{"compound": "SrAu2Ga2", "space_group": "P4/nmm", "method": "r²SCAN", "volume [Å³ per atom]": 21}
{"compound": "ThTaN2", "space_group": "Pnma", "method": "r²SCAN", "volume [Å³ per atom]": 14}
{"compound": "Cu2HgC4N4", "space_group": "Pmmm", "method": "r²SCAN+rVV10", "volume [Å³ per atom]": 11}
{"compound": "Sr2FeO3Cl", "space_group": "P4/nmm", "method": "r²SCAN", "volume [Å³ per atom]": 16, "measured": "volume 15.72 Å³/atom (diffraction)"}
{"compound": "NaOH·2H2O", "space_group": "Pmm2", "method": "r²SCAN+rVV10", "volume [Å³ per atom]": 8}
{"compound": "Li3Mg8Si4", "space_group": "Pm-3m", "method": "r²SCAN", "volume [Å³ per atom]": 18}
{"compound": "TlMnF4", "space_group": "C2/c", "method": "r²SCAN+U+rVV10", "volume [Å³ per atom]": 15}
{"compound": "ZrO2", "space_group": "Imma", "method": "GGA-PBE", "volume [Å³ per atom]": 24, "measured": "ZrO2 (P21/c): volume 11.72 Å³/atom (diffraction)"}
{"compound": "Na5Lu3Fe2O10", "space_group": "C2/m", "method": "r²SCAN+U", "volume [Å³ per atom]": 12}
{"compound": "SrRhAsH", "space_group": "P4/nmm", "method": "r²SCAN", "volume [Å³ per atom]": 18}
{"compound": "MoSCl", "space_group": "F-43m", "method": "optB88-vdW", "volume [Å³ per atom]": 19}
{"compound": "ScMo2Sn6", "space_group": "C222", "method": "r²SCAN", "volume [Å³ per atom]": 21}
{"compound": "BaCuTeF", "space_group": "P4/nmm", "method": "HSE", "volume [Å³ per atom]": 23}
{"compound": "CuS", "space_group": "Pm-3m", "method": "GGA-PBE", "volume [Å³ per atom]": 14, "measured": "CuS (P63/mmc): volume 16.97 Å³/atom (diffraction)"}
{"compound": "YNi2Zn7", "space_group": "P6/mmm", "method": "r²SCAN", "volume [Å³ per atom]": 15}
{"compound": "ZrCoPb", "space_group": "P-62m", "method": "r²SCAN", "volume [Å³ per atom]": 18}